Calculated properties

CsRb2BiF6 (R3), biaxially strained by -1% in the (0001) plane
functional: DFT-r2SCAN
cell length a: 6.878 angstrom
c-axis length: 17.05 angstrom
mass density: 4.469 g/cm^3
nearest-neighbor distance averaged over all atoms: 2.425 angstrom
shortest bond length from F to its first coordination sphere: 2.207 angstrom
largest F–ligand distance in the first coordination shell: 2.329 angstrom

HfZr2TiO8 (P-42m)
functional: DFT-r2SCAN
lowest ω_opt(Γ) (< 0 if imaginary): 116.7 cm⁻¹
one-third of the trace of the high-frequency dielectric tensor: 5.241
directionally averaged long-wavelength refractive index: 2.289
birefringence Δn (ne − no): -0.005

MgZn7O8 (P3m1), +3% biaxial strain in the (0001) plane
functional: DFT-PBEsol
volume per atom: 12.1 Å³/atom

ordered In0.5Ga0.5S0.5Se0.5 (C2/m)
functional: SCAN+rVV10
theoretical minimum direct band gap: 1.715 eV

wurtzite CdSe, biaxially strained by +0.5% in the (10-10) plane
functional: DFT-r2SCAN
remark: without LO-TO splitting
maximum zone-center phonon frequency (no LO-TO splitting): 182 cm⁻¹

YCo3B2 (P6/mmm)
functional: revTPSS
density of states within about 0.2 eV of the Fermi energy: 0.568 states/eV per atom

ilmenite-type LiNbO3, biaxially strained by -0.5% in the (0001) plane
functional: DFT-r2SCAN
cell length a: 5.183 angstrom
c-axis length: 14.24 angstrom
mass density: 4.446 g/cm^3
nearest-neighbor distance averaged over all atoms: 1.931 angstrom
shortest bond length from Li to its first coordination sphere: 2.130 angstrom
largest Li–ligand distance in the first coordination shell: 2.242 angstrom
expt.: unstrained LiNbO3 (R-3): a = 5.212, c = 14.356 Å (diffraction); unstrained LiNbO3 (R3c): density 4.64 g/cm³ (298 K)

As4O2Se3S (P1)
functional: HSE06+D3(BJ)
effective mass of electrons: 0.19 m0

Ge2LaNbO6 (R3)
functional: rVV10
theoretical minimum direct band gap: 2.586 eV

full-Heusler Fe2GaV, biaxially strained by -2.25% in the (001) plane
functional: DFT-HSE06
theoretical electronic band gap: 0.95 eV

cubic BaFeO3, biaxially strained by +1.2% in the (111) plane
functional: DFT-HSE06
volume per atom: 12.5 Å³/atom
expt.: unstrained BaFeO3 (R3m): volume 13.08 Å³/atom (293 K, diffraction)

Y2CuAl (P4/mmm)
functional: DFT (LDA)
density of states within about 0.2 eV of the Fermi energy: 0.694 states/eV per atom
average vF: 3.251 10⁵ m/s